| Formula | Space group | Case | measured | Theory | Remark | Result |
|---|---|---|---|---|---|---|
| Al5As4Bi | I-4, no. 82 | - | - | HSE06 hybrid DFT | - | C33 106.0 GPa; C44 51.89 GPa; ν (Hill average) 0.255; polycrystalline longitudinal elastic wave velocity vl 5.295 km s⁻¹; transverse sound velocity vt of the polycrystalline aggregate 3.037 km s⁻¹; elastic Debye temperature θD 346.3 K |
| Fe4NiPt | Cmmm, no. 65 | - | - | DFT (PBEsol) | - | magnetic moment per atom 1.85 Bohr magnetons per atom |
| Hf5TeS3 | Cm | - | - | SCAN+rVV10 | doubtful: it includes the strain energy of another functional's geometry | ΔEf -1.13 eV/atom |
| Au2CZr2 | R-3m, no. 166 | - | - | HSE06 hybrid DFT | - | C33 234.2 GPa; C44 69.47 GPa; ν (Hill average) 0.302; polycrystalline longitudinal elastic wave velocity vl 4.461 km s⁻¹; transverse sound velocity vt of the polycrystalline aggregate 2.375 km s⁻¹; elastic Debye temperature θD 305.1 K |
| MgS2Sn | Pmmm, no. 47 | - | - | r2SCAN meta-GGA | - | density 4.039 g/cc; average nearest-neighbor distance ⟨dNN⟩ 2.680 angstrom; a-axis length 3.828 angstrom; cell parameter along the b axis 5.614 angstrom; lattice constant c 11.89 angstrom; ⟨dNN⟩ (Mg site, 6-fold coordination) 2.682 angstrom |
| C3CrTiW | P-6m2, no. 187 | P-6m2 order with 14% unlike pairs | - | PET-OMat-S (machine-learned potential) | - | V/N 9.8 Å³ per atom |
| Mo2O12Y5 | C2/m, no. 12 | -1.5% uniaxial strain along [100] | - | HSE06 hybrid DFT | - | theoretical electronic band gap 1.27 eV |
| MoPtS4 | C2/m, no. 12 | - | - | GFN1-xTB (tight binding) | doubtful: it relaxed to a cell whose proportions differ from the given one's by over 8% | D(E) averaged from about 0.2 eV below to about 0.2 eV above EF 0.657 states/eV per atom |
| CaCl6GeIn2 | R3, no. 146 | - | - | AM05 | - | directionally averaged hole effective mass (harmonic mean) 3.784 m_e |
| Fe2La2O3S2 | I4/mmm, no. 139 | -1.2% uniaxial strain along [110] | unstrained Fe2La2O3S2 (anti-Sr2MnO2Mn2Sb2 type, tetragonal, I4/mmm): ordered moment = 3.3 μB (for Fe, 1.8 K, neutron powder diffraction) | r2SCAN meta-GGA | - | DOS spin polarization near EF -99.74 %; maximum site-projected spin moment 3.542 Bohr magnetons; strain energy per atom 1.254 meV/atom; uniaxial tensile stress (negative in compression) -2.018 GPa |
| CaPd3Si2 | P6/mmm, no. 191 | - | - | HSE06 hybrid DFT | - | theoretical electronic band gap 0.00 eV |
| NbSe2Te2Ti | P3m1, no. 156 | - | - | DFT-LDA | - | D(E) averaged from about 0.2 eV below to about 0.2 eV above EF 0.628 states/eV per atom |
| Zn2SSe | Cmc21 | - | - | DFT (PBEsol) | - | E − E(Pm ordering) 2.105 meV/atom |
| Ni3Cu2Zn3 | Immm | -1.5% biaxial strain in the (001) plane | - | DFT (PBEsol) | - | V/N 11.3 Å³ per atom |
| blue gold (AuIn2) | - | +0.75% uniaxial strain along [111] | - | r2SCAN meta-GGA | - | D(E) averaged from about 0.2 eV below to about 0.2 eV above EF 0.332 states/eV per atom; ⟨vF⟩ 12.13 10⁵ m/s; strain energy per atom 0.057 meV/atom; uniaxial tensile stress (negative in compression) 0.264 GPa |
| PRhS | Pmn2_1, no. 31 | - | - | revTPSS | - | electron band mass 0.50 m_e |
| CrAu5 | C2/m | - | - | mTASK | - | magnetic moment per atom 0.00 Bohr magnetons per atom |
| FeSb2Ta6 | P-62m, no. 189 | - | - | HSE06 hybrid DFT | - | D(E) averaged from about 0.2 eV below to about 0.2 eV above EF 0.432 states/eV per atom; shear modulus (VRH average) 79.07 GPa; isotropic Young's modulus in the Voigt–Reuss–Hill (VRH) scheme 209.9 GPa; C11 329.7 GPa; C12 162.0 GPa; C13 143.4 GPa |
| O4Ru2Yb | P2/m, no. 10 | - | - | DFT (PBEsol) | - | V/N 12.1 Å³ per atom |
| Co2PtPdSi2 | P-4m2 | - | - | r2SCAN meta-GGA | - | D(E) averaged from about 0.2 eV below to about 0.2 eV above EF 0.506 states/eV per atom |
| Cd3Hg2Se4Te | Imm2, no. 44 | +2% biaxial strain in the (100) plane, other dimensions held | - | MACE-MPA-0 (machine-learned potential) | - | strain energy per atom 6.638 meV/atom; avg. in-plane stress (+ = tension) 1.616 GPa |
| AlGa3Mg2Pt4 | C2, no. 5 | - | - | PET-OMAD-S (machine-learned potential) | - | shear modulus (VRH average) 28.37 GPa; isotropic Young's modulus in the Voigt–Reuss–Hill (VRH) scheme 78.99 GPa; highest Gamma-point phonon wavenumber of the calculated cell 367.6 cm-1; E − E(Fmm2 ordering) -0.525 meV/atom; ν (Hill average) 0.392; polycrystalline longitudinal elastic wave velocity vl 3.872 km s⁻¹ |
| Ag5Cu3 | Amm2, no. 38 | - | - | DFT (PBEsol) | - | D(E) averaged from about 0.2 eV below to about 0.2 eV above EF 0.263 states/eV per atom |
| FeSi2 | Cmce, no. 64 | +3% biaxial strain in the (100) plane | unstrained FeSi2 (β, Cmce): smallest direct gap = 0.85 eV (298 K, optical measurements) | DFT (PBEsol) | - | theoretical lowest direct bandgap 0.763 eV |
| Ga4InP3Sb2 | Imm2, no. 44 | - | - | PBEsol0 | - | theoretical electronic band gap 1.32 eV |
| LiS2Sm | Fd-3m, no. 227 | - | - | DFT (PBEsol) | - | density 4.448 g/cc; average nearest-neighbor distance ⟨dNN⟩ 2.740 angstrom; a-axis length 10.98 angstrom |
| CdCe2Cu2 | Immm, no. 71 | - | - | DFT (PBEsol) | - | DOS spin polarization near EF 55.28 %; maximum site-projected spin moment 0.635 Bohr magnetons |
| AuV | P2_1/m, no. 11 | - | - | PET-OMat-S (machine-learned potential) | - | V/N 15.8 Å³ per atom |
| IrSiTi | P-62m, no. 189 | - | - | DFT (PBEsol) | - | D(E) averaged from about 0.2 eV below to about 0.2 eV above EF 0.682 states/eV per atom |
| rhombohedral BiAlO3 | R3c | +1% biaxial strain in the (10-10) plane | - | mBJ | - | theoretical electronic band gap 4.07 eV |
| BiNbO4 | Cmc2_1, no. 36 | -1% uniaxial strain along [100] | - | HSE06 hybrid DFT | - | maximum first-shell Bi–neighbour separation r_max 2.781 angstrom; average strain perpendicular to the loading direction 0.495 % |
| W2Mo2CrN5 | P3m1 | - | - | TPSS | - | D(E) averaged from about 0.2 eV below to about 0.2 eV above EF 0.673 states/eV per atom |